How well do first-principles methods describe HoAuIn (P-62m)?

Volume. Calculations give 21.82 Å³/atom with DFT-PBEsol and 22.37 Å³/atom with DFT-r2SCAN. In the lab it is 22.02 Å³/atom (diffraction).